Computed values

PdCo2SiO4 (Fmm2) (ε_biax = +3% in the (001) plane) was studied in DFT (r2SCAN), where its maximum site-projected spin moment equals 2.551 μB, its total energy per atom referenced to zero strain equals 8.921 meV/atom and its ⟨σ∥⟩ (tension positive) equals 4.019 GPa.
Al8IrCu3 (Pm-3m) was studied in PET-OMat-S (machine-learned potential), where its volume equals 16.4 Å3/atom.
Within MACE-MPA-0 (machine-learned potential), BeMgSi2As4 (I-4) (ε_biax = -1% in the (001) plane) is found to have a volume of 21.6 Å3/atom.
Within DFT-PBEsol, GaAlZn2Ag2Se6 (P1) (remark: doubtful: the gap is so narrow that the bands may be inverted) is found to have a hole effective mass (harmonic mean over directions) of 0.820 m_e.
LiPtPd2 (P4/mmm) (on the lattice of MgPtPd2) was studied in LDA+SOC, where its theoretical band gap Eg equals 0.00 eV.
VCrMnGe (F-43m) was studied in WC (remark: doubtful), where its electronic density of states near the Fermi level (within about 0.2 eV) equals 0.838 states/eV per atom, its Fermi-surface average of vF equals 2.017 10⁵ m/s and its M_orb for the most magnetic atomic species equals 0.013 μB.
Within vdW-DF2, ordered AlAs0.8Sb0.2 (I-4) is found to have a bulk modulus of 53 GPa.
Within PET-OMAD-S (machine-learned potential), V5NbC3 (P31m) is found to have an enthalpy of formation of -0.52 eV atom⁻¹.
Ni4Fe5Si3 (Imm2) was studied in SevenNet-0 (machine-learned potential) (remark: without LO-TO splitting), where its ω_max(Γ) equals 344 1/cm.
PdFe2Cr (Fm-3m) was studied in TASK (remark: not the ground state), where its electronic density of states near the Fermi level (within about 0.2 eV) equals 0.617 states/eV per atom, its Fermi-surface average of vF equals 3.445 10⁵ m/s, its spin polarisation near the Fermi level equals -57.51 % and its maximum site-projected spin moment equals 3.646 μB.
Within hybrid DFT (HSE06), Co2AlSi (Fm-3m) (spins alternating (110) planes) is found to have an electronic density of states near the Fermi level (within about 0.4 eV) of 0.312 states/eV per atom, a maximum site-projected spin moment of 0.950 μB and a total energy with respect to the ferromagnetically initialised solution of 203.4 meV per Co atom.
C29H23OP (Cc) (P = 2 GPa) was studied in r2SCAN+D3(BJ), where its theoretical smallest valence-to-conduction band gap at the same k-point equals 3.692 eV.
Within hybrid DFT (HSE06), Be2Cd3S5 (Imm2) is found to have a theoretical band gap Eg of 2.92 eV.
AgLuS2 (I41md) (P = 6 GPa) was studied in DFT-PBEsol, where its theoretical band gap Eg equals 0.83 eV.
Within DFT (LDA), Al3GaInP5 (R3m) (ε_biax = +1.2% in the (0001) plane) is found to have an effective mass of electrons of 0.14 m_e.
Within HSE06+D3(BJ), TaTe2 (R3m) (P = 6 GPa) is found to have a bulk modulus of 92 GPa.
Within optPBE-vdW, PbSnBe2As4 (I-4) is found to have an enthalpy of formation of -0.12 eV atom⁻¹.
Within DFT (r2SCAN), Ta2FeO6 (P42/mnm) is found to have a ρ of 8.185 g/cm³, an avg. NN distance rNN of 1.994 Å, an a of 4.774 Å, a unit-cell edge length c of 9.148 Å and a mean distance between the iron site and the 6 closest atoms of 2.125 Å. As measured, it has a density of 7.9 g/cm³ (tapiolite, 298 K) and a = 4.749, c = 9.192 Å (diffraction).
Within DFT (r2SCAN), Sc4PdCu2Ga (R-3m) (-1% biaxial strain in the (11-20) plane) is found to have a unit-cell edge length c of 22.57 Å, a ρ of 5.724 g/cm³, an avg. NN distance rNN of 2.797 Å, a d_min(Cu–first shell) of 2.790 Å, a d_max from Cu to its first coordination shell of 3.313 Å and a strain perpendicular to the (11-20) plane of 0.812 %.
Within hybrid DFT (HSE06), Mo3Nb (Immm) is found to have an electronic density of states near the Fermi level (within about 0.2 eV) of 0.382 states/eV per atom.
Within HSE12, AlZnY2 (P4/mmm) is found to have an electronic density of states near the Fermi level (within about 0.2 eV) of 0.315 states/eV per atom and a Fermi-surface average of vF of 6.301 10⁵ m/s.
Within r2SCAN+rVV10, Pb4GeSe2Te3 (I4mm) (on the lattice of Pb4SnSe2Te3) is found to have a theoretical smallest valence-to-conduction band gap at the same k-point of 0.917 eV.
ULi4O5 (I4/m) (ε_biax = +1.5% in the (001) plane) was studied in DD-r2SCANH, where its theoretical smallest valence-to-conduction band gap at the same k-point equals 5.102 eV.
NbHfSrNaO6 (F-43m) (ε_biax = +1% in the (001) plane) was studied in SevenNet-0+D3(BJ) (machine-learned potential), where its total energy per atom referenced to zero strain equals 3.289 meV/atom and its ⟨σ∥⟩ (tension positive) equals 3.873 GPa.
C8H24Cl2AgN4O8 (P-1) was studied in r2SCAN+rVV10, where its volume equals 8.8 Å3/atom.
AlVO4 (Cmcm) was studied in DFT (r2SCAN), where its volume equals 10.8 Å3/atom.
perovskite URbO3 was studied in LDA+U, where its magnetic moment per atom equals 0.20 μB/atom.
NiLa2As (Pnma) was studied in DFT (LDA) (remark: doubtful: it includes the strain energy of another functional's geometry), where its enthalpy of formation equals -0.90 eV atom⁻¹.
Ag3Ti3Hf3Hg2Mg (Cmm2) (uniaxially strained by +0.5% along [010]) was studied in DFT (r2SCAN), where its a equals 4.342 Å, its lattice constant b equals 13.15 Å, its unit-cell edge length c equals 8.050 Å, its ρ equals 10.32 g/cm³, its avg. NN distance rNN equals 2.889 Å and its d_min(Mg–first shell) equals 2.824 Å.
GaSc (Pnma) was studied in DFT (LDA), where its electronic density of states near the Fermi level (within about 0.2 eV) equals 0.846 states/eV per atom.
ZrHf2Se4Te2 (P-3m1) ((0001) in-plane biaxial strain of +1.5%, no out-of-plane cell relaxation) was studied in rev-vdW-DF2, where its theoretical band gap Eg equals 0.00 eV.
YMg4Eu3 (P4/mmm) was studied in DFT-PBEsol, where its enthalpy of formation equals -0.10 eV atom⁻¹.